First-principles data

Formula & Symmetry & Case & Functional & Remark & V/N [A^3/atom] & experiment \\
\hline
orthorhombic palladium monosilicide & - & uniaxial [001] strain of -1.2% & r2SCAN meta-GGA & - & 15 & unstrained PdSi (Pnma): volume = 14.51 Å³/atom (diffraction) \\
BaLuO$_6$I & P312 & (0001) biaxial strain, ε = +1% & r2SCAN meta-GGA & - & 17 & - \\
theta-aluminum oxide & - & - & r2SCAN meta-GGA & - & 9 & volume = 9.37 Å³/atom (diffraction) \\
GaAl$_2$Sb$_3$ & I-4m2 & - & mBEEF & - & 29 & - \\
β-cristobalite-type germania & I-42d & - & HSE06 hybrid DFT & - & 17 & GeO2 (P42/mnm): volume = 9.22 Å³/atom (diffraction) \\
HgBeZn2S2Se2 & P2 & - & HSE06 hybrid DFT & - & 21 & - \\
hafnium diselenide & R-3m & (0001) biaxial strain, ε = -3% & rev-vdW-DF2 & - & 25 & - \\
Cd4SnSe2Te3 & R3m & - & r2SCAN meta-GGA & - & 27 & - \\
TaAs & I41md & - & DFT (PBEsol) & - & 17 & - \\
HfHgS$_2$ & R-3m & - & DFT (PBEsol) & - & 25 & - \\
ordered Al$_{0.25}$Ga$_{0.75}$O & C2 & - & DFT-LDA & - & 13 & - \\
CaAgIn$_2$ & R3m & - & r²SCAN+SOC & - & 26 & - \\
PdRuF$_6$ & R-3 & (0001) biaxial strain, ε = +1% & DFT (PBEsol) & - & 13 & - \\
GaAgFr2F6 & #225 & (111) biaxial strain, ε = +0.75% & r2SCAN meta-GGA & - & 18 & - \\
Al2BAs3 & P3m1 & +1% uniaxial strain along [0001] & N12 & - & 19 & - \\
C15 NbCr$_2$ & - & uniaxial [001] strain of +0.8% & HSE06 hybrid DFT & - & 14 & unstrained NbCr2 (Fd-3m): volume = 14.13 Å³/atom (diffraction) \\
wurtzite gallium(III) arsenide & - & (11-20) biaxial strain, ε = -1.5% & r²SCAN+D3(BJ)-ATM & - & 22 & unstrained GaAs (F-43m): volume = 22.59 Å³/atom (diffraction) \\
TaV$_2$ & I4/mmm & - & DFT (PBEsol) & - & 15 & TaV2 (Fd-3m): volume = 15.29 Å³/atom (diffraction) \\
Sr$_2$OS & R-3m & - & MACE-MPA-0 (machine-learned potential) & - & 22 & - \\
Au$_6$TaNbS$_8$ & P-4m2 & - & r2SCAN meta-GGA & - & 26 & - \\
ZnHg5Se2Te4 & Cm & at 2 GPa & Stillinger-Weber (force field) & - & 30 & - \\
ZrMoC2 & P63/mmc & - & HSE06 hybrid DFT & - & 11 & - \\
Ti$_2$WCu & P4/mmm & - & EAM (force field) & doubtful: it relaxed to a cell whose proportions differ from the given one's by over 8% & 16 & - \\
Ba$_2$CaLaSb$_2$ & P-4m2 & - & r2SCAN meta-GGA & - & 39 & - \\
MgMoN2 & P63/mmc & +1% biaxial strain in the (0001) plane & DFT-LDA & - & 10 & unstrained MgMoN2 (P63/mmc): volume = 9.68 Å³/atom (298 K, diffraction) \\
CdZn3Se3Te & R3m & - & HSE06 hybrid DFT & - & 26 & - \\
SiH$_3$I & Pmn2$_1$ & at 1.5 GPa & DFT-LDA & - & 15 & SiH3I (P21/c) at ambient pressure: volume = 19.59 Å³/atom (diffraction) \\
K$_2$HOCl & P2$_1$/m & uniaxial [001] strain of +2% & DFT (PBEsol) & - & 21 & - \\
Ag$_2$SiS$_3$ & Cc & uniaxial [010] strain of -2% & r2SCAN meta-GGA & - & 21 & - \\
ordered Cd$_{1.5}$Zn$_{0.5}$In & P4/mmm & - & r2SCAN meta-GGA & - & 22 & - \\
In$_3$Si$_2$Bi$_2$ & C2/m & - & DFT-LDA & - & 26 & - \\
ordered InSe$_{0.75}$S$_{0.25}$ & R3m & (0001) biaxial strain, ε = +2% & rVV10 & - & 30 & - \\